PtCuAl3 [No. 156] was studied in PET-OMAD-S (machine-learned potential), where its E_form equals -0.59 eV per atom. Within r2SCAN+rVV10, Mn3ReO6 [No. 14] (remark: not the ground state; doubtful: it includes the strain energy of another functional's geometry) is found to have an E_form of -1.89 eV per atom. Ba2PtGa [No. 160] was studied in r2SCAN, where its E_form equals -0.71 eV per atom. CeCuAl [No. 189] was studied in PET-OMat-S (machine-learned potential), where its E_form equals -0.32 eV per atom. An ultrathin sheet of ZnAs2F12 [No. 2] (1 layer) was studied in rVV10, where its E_form equals -2.14 eV per atom. ordered PbS0.5Te0.5 [No. 160] was studied in HSE06, where its E_form equals -0.43 eV per atom. Within r2SCAN, PtAu3 [Pmmm] is found to have an E_form of 0.02 eV per atom. Within r2SCAN, Na3Sr3AsSb2 [No. 189] is found to have an E_form of -1.04 eV per atom. Sc8Co3Au3Cu2 [No. 139] was studied in PET-OMat-S (machine-learned potential), where its E_form equals -0.47 eV per atom. Experiment gives In2O3 (Ia-3) a formation enthalpy of -221.3 kcal/mol (298 K). indium(III) oxide (In2O3) [No. 12] was studied in MACE-MPA-0 (machine-learned potential), where its E_form equals -1.67 eV per atom. An ultrathin sheet of NbSeTe [No. 160] (1 layer) was studied in rVV10, where its E_form equals -0.46 eV per atom. Y5N [No. 166] was studied in WC, where its E_form equals -0.67 eV per atom. MgLaYAl [No. 216] was studied in r2SCAN, where its E_form equals -0.31 eV per atom. Within r2SCAN, Au6Cu [No. 139] (remark: doubtful: the cells may differ in a second way, such as a distortion that only some of them made, so their differences needn't come from the stated change) is found to have an E_form of -0.02 eV per atom. sodium nickelate (NaNiO2) [No. 59] was studied in r2SCAN (remark: doubtful: a missing or small moment may come from starting with too little spin, or none), where its E_form equals -1.34 eV per atom. Within PBEsol, TiVS2 [No. 162] is found to have an E_form of -1.31 eV per atom. V2CuGa [P21/m] was studied in PET-OMat-S (machine-learned potential), where its E_form equals -0.08 eV per atom. Measurements on CuGaSe2 (I-42d) find a formation enthalpy of -316.6 kJ/mol. copper gallium selenide (CuGaSe2) [No. 121] was studied in MS2, where its E_form equals -0.33 eV per atom. Within HSE06, Ba2NiF6 [P-3m1] is found to have an E_form of -3.51 eV per atom. Within MACE-MPA-0 (machine-learned potential), Cs2SrSe2O8 [No. 166] is found to have an E_form of -1.67 eV per atom. Within SevenNet-l3i5 (machine-learned potential), TaNiAl6 [No. 5] (remark: doubtful: it relaxed to a cell whose proportions differ from the given one's by over 8%) is found to have an E_form of -0.29 eV per atom. In the lab, BP (F-43m) shows a formation enthalpy of -115.5 kJ/mol (298 K, fluorine combustion calorimetry). Within PBEsol, boron phosphide (BP) [No. 136] is found to have an E_form of -0.29 eV per atom. τ-Co20Al3B6 was studied in SevenNet-0 (machine-learned potential), where its E_form equals -0.32 eV per atom. Within vdW-DF-C09, an ultrathin sheet of CaC12 [No. 191] (1 layer) is found to have an E_form of 0.13 eV per atom. Within r2SCAN+SOC, ordered Mg0.2Cd0.4Hg0.4Te [No. 44] (remark: doubtful: it includes the strain energy of another functional's geometry) is found to have an E_form of -0.52 eV per atom. Within MS0, ordered Hg0.4Zn0.6S0.4Te0.6 [No. 44] (remark: doubtful: it includes the strain energy of another functional's geometry) is found to have an E_form of -0.39 eV per atom. Within rVV10, Pd4Te [No. 114] (remark: doubtful: it includes the strain energy of another functional's geometry) is found to have an E_form of -0.09 eV per atom. PtAg2Cu4 [No. 160] was studied in rev-vdW-DF2 (remark: doubtful: it includes the strain energy of another functional's geometry), where its E_form equals 0.03 eV per atom. LaCuIrGe2 [No. 119] was studied in BEEF-vdW (remark: doubtful: it includes the strain energy of another functional's geometry), where its E_form equals -0.56 eV per atom. Within r2SCAN, Fe6Pt3PdNi2 [No. 123] is found to have an E_form of -0.20 eV per atom. CoAl5 [No. 164] was studied in HSE06 (remark: doubtful: it includes the strain energy of another functional's geometry), where its E_form equals -0.07 eV per atom. In the lab, SmH2 (Fm-3m) shows a formation enthalpy of -48.2 kcal/mol (from dissociation pressures). samarium dihydride (SmH2) [No. 225] was studied in r2SCAN, where its E_form equals -0.73 eV per atom.